First-principles data

- α-Mg: GGA-PBEsol density 1.795 g/cm³, mean distance to the nearest neighbour 3.167 Å, lattice constant a 3.169 Å, lattice constant c 5.171 Å, mean distance from the Mg site to its 12 nearest neighbours 3.168 Å; vs lab value: density = 1.74 g/cm³ (HCP, 298 K), a = 3.21 Å (hex)
- zinc-blende AlSb: GGA-PBEsol density 4.236 g/cm³, mean distance to the nearest neighbour 2.665 Å, lattice constant a 6.156 Å, mean distance from the Sb site to its 4 nearest neighbours 2.665 Å; vs lab value: density = 4.22 g/cm³ (zincblende), a = 6.14 Å (300 K)
- TiAlN2 in P4/mmm, #123: GGA-PBEsol density 4.784 g/cm³, mean distance to the nearest neighbour 2.062 Å, lattice constant a 2.916 Å, lattice constant c 4.197 Å, mean distance from the Ti site to its 6 nearest neighbours 2.074 Å
- KBrO3 in R3m, #160: GGA-PBEsol density 3.332 g/cm³, mean distance to the nearest neighbour 1.915 Å, lattice constant a 5.927 Å, lattice constant c 8.207 Å, mean distance from the Br site to its 6 nearest neighbours 2.231 Å; vs lab value: density = 3270 kg/m³ (291 K), a = 6.01, c = 8.162 Å (295 K, powder X-ray diffraction)